| Crystal | Symmetry | System | Theory | ΔG_pbx (pH 7, 1.23 V) [eV atom⁻¹] | Dissolved plus gaseous atom fraction on an O- and H-free basis (pH = 7, E = 1.23 V) [%] | Volume ratio of oxygen-containing solid products to the parent phase at pH 7 and 1.23 V |
|---|---|---|---|---|---|---|
| Bi16Te23 | C2/m | pH: 7 | a Pourbaix diagram (r²SCAN+rVV10, with tabulated energies of ions and oxides) | 3.33 | 38 | 0.6 |
| La3ThW6O24 | P1 | pH: 7 | a Pourbaix diagram (r²SCAN, with tabulated energies of ions and oxides) | 0.10 | 90 | 0.1 |
| Zr12CdTlC6Te4 | P-6 | pH: 7 | a Pourbaix diagram (r²SCAN, with tabulated energies of ions and oxides) | 6.40 | 40 | 1.2 |
| Mg3WO6 | R3 | pH: 7 | a Pourbaix diagram (r²SCAN, with tabulated energies of ions and oxides) | 0.21 | 100 | 0.0 |
| Ba2Sc2O5 | Ima2 | pH: 7 | a Pourbaix diagram (r²SCAN, with tabulated energies of ions and oxides) | 0.50 | 50 | 0.4 |
| behierite (TaBO4) | - | pH: 7 | a Pourbaix diagram (r²SCAN, with tabulated energies of ions and oxides) | 0.02 | 50 | 0.8 |
| ZrNi4As2 | P42/mnm | pH: 7 | a Pourbaix diagram (r²SCAN, with tabulated energies of ions and oxides) | 3.89 | 14 | 3.7 |
| Hf5Ti2N8 | Immm | pH: 7 | a Pourbaix diagram (r²SCAN, with tabulated energies of ions and oxides) | 3.70 | 53 | 1.4 |
| Gd7Cu16ZnO32 | P1 | pH: 7 | a Pourbaix diagram (r²SCAN+U, with tabulated energies of ions and oxides) | 0.08 | 33 | 0.5 |
| stishovite (SiO2) | - | pH: 7 | a Pourbaix diagram (r²SCAN, with tabulated energies of ions and oxides) | 0.18 | 100 | 0.0 |
| HfO2 | Pbca | pH: 7 | a Pourbaix diagram (r²SCAN, with tabulated energies of ions and oxides) | 0.00 | 0.00 | 0.0 |
| Ba4Sr5Mn8TiO27 | R3m | pH: 7 | a Pourbaix diagram (r²SCAN, with tabulated energies of ions and oxides) | 0.20 | 44 | 0.5 |